First-principles data

According to PBEsol, Co4Pt2Ni2Al3Si [Fmm2, orthorhombic] (remark: doubtful) has a spin polarization near the Fermi level of -29.93 %. At the HSE06 level, Rh5Cd [P4/mmm, tetragonal] shows a computed bandgap of 0.0 eV. According to r2SCAN, TeO3 [R-3c] has an atomic volume of 11 Å³ per atom. In the lab, TeO3 (R-3c) shows a volume of 11.27 Å³/atom (diffraction). According to HSE06, Pb2GeSn [R-3m] has a DOS within ~0.4 eV of EF of 0.156 states/eV per atom. At the MACE-MPA-0+D3(BJ) (machine-learned potential) level, Zn3HgW2O8 [P1, triclinic] shows a bulk modulus K of 66 GPa. According to PBEsol, CsMgZn3Sb3 [Pmm2] has an atomic volume of 28 Å³ per atom. At the PET-OMAD-S (machine-learned potential) level, La2AuCuGe2 [P3m1, trigonal] (remark: without LO-TO splitting) shows a highest Γ-point phonon frequency of 196 cm-1. At the r2SCAN level, SrMg2Sb2 [P-3m1, trigonal] shows an atomic volume of 30 Å³ per atom. As measured, it has a volume of 29.96 Å³/atom (diffraction). According to HSE06, Ag4InGa3Sb4 [Pm, monoclinic] has an E_f of 0.1 eV atom⁻¹. According to r²SCAN+SOC, Au3BiTe4 [C2/m, monoclinic] has a DOS within ~0.2 eV of EF of 0.333 states/eV per atom. At the mBEEF level, ScRhNiIn [F-43m] shows a DOS within ~0.2 eV of EF of 0.748 states/eV per atom and an average Fermi velocity of 4.108 10⁵ m/s. At the PBEsol level, Mo3AlCN [P-3m1, trigonal] shows a DOS within ~0.4 eV of EF of 0.791 states/eV per atom.